Calculated properties

## tetragonal germanium(IV) sulfide in I-42d, ε_biax = -1% in the (110) plane
DFT (LDA) results
mean atomic volume: 21.5 Å³/atom
expt.: unstrained GeS2 (I-42d): volume 22.88 Å³/atom (diffraction)

## C3 Mo2 N4 Ti5 in Imm2, ε_biax = -1.5% in the (100) plane
PET-OMAD-S (machine-learned potential) results
mean atomic volume: 9.5 Å³/atom

## B2 CoGa, uniaxial strain ε = -1.2% along [110]
PET-OMAD-S (machine-learned potential) results
mean atomic volume: 11.4 Å³/atom
expt.: unstrained CoGa (Pm-3m): volume 11.92 Å³/atom (diffraction)

## Al1 Cu1 in P-6m2, ε_biax = +2.4% in the (0001) plane
vdW-DF2 results
mean atomic volume: 15.0 Å³/atom
expt.: unstrained Al1 Cu1 (C2/m): volume 14.03 Å³/atom (diffraction)

## Ag4 Al1 Ga1 La2 in R-3m
DFT (LDA) results
mean atomic volume: 20.6 Å³/atom

## As1 Cl1 Ti1 in P3m1
r²SCAN+rVV10 results
mean atomic volume: 21.5 Å³/atom

## CaNi2O4 in I41/a
PET-OMat-S (machine-learned potential) results
mean atomic volume: 11.7 Å³/atom

## MnCdTe2 in P-3m1
DFT-PBEsol results
mean atomic volume: 25.2 Å³/atom

## Al1 Ga3 in I4/mmm, at a pressure of 8 GPa
DFT-PBE results
mean atomic volume: 16.4 Å³/atom

## Mn2 O7 Y2 in Fd-3m, ε_biax = +2% in the (110) plane
DFT-PBEsol results
mean atomic volume: 11.2 Å³/atom
expt.: unstrained Mn2 O7 Y2 (Fd-3m): volume 11.06 Å³/atom (298 K, diffraction)

## Au in Im-3m
rev-vdW-DF2 results
mean atomic volume: 17.6 Å³/atom
expt.: Au (Fm-3m): volume 16.96 Å³/atom (diffraction)

## Ni3Sb in Pmmn
DFT-PBEsol results
mean atomic volume: 12.4 Å³/atom
expt.: volume 13.02 Å³/atom (diffraction)

## Pt2NiCuAl5 in P3m1
revTPSS results
mean atomic volume: 16.1 Å³/atom

## Cu5 Ni1 in C2/m, ε_biax = +2% in the (001) plane
DFT-r2SCAN results
mean atomic volume: 11.6 Å³/atom

## HfTiN2Cl2 in Pmm2
SevenNet-0+D3(BJ) (machine-learned potential) results
mean atomic volume: 17.8 Å³/atom

## Nb1 O8 Ti1 Zr2 in C222
DFT-PBEsol results
mean atomic volume: 13.2 Å³/atom

## Pt4 S3 Se4 Te1 in Pm, ε_biax = +1% in the (001) plane
rev-vdW-DF2 results
mean atomic volume: 21.7 Å³/atom

## TaNbO5 in Pmc21
PET-MAD-S 1.6 (machine-learned potential) results
mean atomic volume: 17.9 Å³/atom

## BiPd in P21/c
MACE-MPA-0 (machine-learned potential) results
mean atomic volume: 21.9 Å³/atom
expt.: BiPd (P63/mmc): volume 22.04 Å³/atom (diffraction)

## Nb1 O4 Ru1 in Cmmm, ε_biax = -2.4% in the (001) plane
DFT-PBE results
mean atomic volume: 11.3 Å³/atom

## Li1 W1 in Pmma
DFT (LDA) results
mean atomic volume: 15.0 Å³/atom

## Ga1 In1 N2 in P-4m2
DFT-PBE results
mean atomic volume: 13.8 Å³/atom

## TaPd3 in Pm-3m
rev-vdW-DF2 results
mean atomic volume: 15.4 Å³/atom
expt.: TaPd3 (I4/mmm): volume 15.01 Å³/atom (diffraction)

## CsCl-type cobalt aluminide, ε_biax = -0.5% in the (001) plane
DFT (LDA) results
mean atomic volume: 10.8 Å³/atom